Formula, Symmetry, System, Functional, Volume per atom [A^3/atom], experiment
fcc Ca, -, -, DFT-PBE, 40.9, "volume 43.63 Å³/atom (299 K, diffraction)"
B₂NSb, P3̄m1, -, rVV10, 13.3, -
ordered MgZr₀.₅Ti₀.₅O₃, Fm3̄m, -, rigid-ion Morse (force field), 12.5, -
TaRu3, Pm-3m, -, PET-MAD-S 1.6 (machine-learned potential), 14.6, -
Hf2ZrTiO8, Pm, -1.6% uniaxial strain along [010], DFT-PBEsol, 10.9, -
ordered Sn₀.₅Ge₀.₅Sb₂Te₄, Cm, -2.4% biaxial strain in the (001) plane, DFT-PBEsol, 31.2, -
ordered Si₀.₅Ge₀.₅, R3̄m, -, SevenNet-0 (machine-learned potential), 21.8, -
galena (PbS), Fm3̄m, at 1 GPa, MACE-MPA-0 (machine-learned potential), 26.7, "PbS (Fm-3m) at ambient pressure: volume 25.91 Å³/atom (150 K, diffraction)"
SbAl2PAs2, Cm, -, PET-MAD-S 1.6 (machine-learned potential), 24.3, -
ordered Si₀.₅Ge₀.₁₂₅Sn₀.₃₇₅, Cm, -1.5% biaxial strain in the (001) plane, GFN1-xTB (tight binding), 24.9, -
defect chalcopyrite CdAl₂S₄, I4̄, +2% biaxial strain in the (110) plane, PET-MAD-S 1.6+D3(BJ) (machine-learned potential), 22.8, unstrained CdAl2S4 (I-4): volume 22.82 Å³/atom (diffraction)
HfCoNi₂Si₄, Pm, -, SevenNet-l3i5 (machine-learned potential), 13.8, -
TiNbSi2, R-3m, -, PET-MAD-S 1.6 (machine-learned potential), 16.4, -
ordered Ta₀.₅Nb₀.₅VSi₂, Pmmm, at 8 GPa, DFT-PBEsol, 13.5, -
Li₂CdSn, P6̄m2, -, DFT-r2SCAN, 21.0, -
PtSbS₃, C2/m, -, rev-vdW-DF2, 21.0, -
orthorhombic tridymite (SiO₂), C222₁, -, non-SCC DFTB (tight binding), 13.9, volume 15.08 Å³/atom (diffraction)
ordered Cd₀.₆Zn₀.₄O, R3̄m, +1% uniaxial strain along [0001], DFT-PBE, 12.2, -
AlB2-type ScZn₂, -, at 3 GPa, SevenNet-0 (machine-learned potential), 17.0, -
Sn₄C₃Ge, P3m1, -0.75% biaxial strain in the (11-20) plane, DFT-PBEsol, 18.3, -
Zn₇S₄Se₃, R3m, R3m order with 14% unlike pairs, Stillinger-Weber (force field), 21.1, -
LaCo₂GeSi, I4mm, -0.75% biaxial strain in the (110) plane, MACE-MPA-0 (machine-learned potential), 16.5, -
GaAlO₃, R3c, -, PET-OMAD-S (machine-learned potential), 9.1, -
SrCaCo₂O₅, Pmmm, -2.4% biaxial strain in the (001) plane, MACE-MPA-0 (machine-learned potential), 12.0, -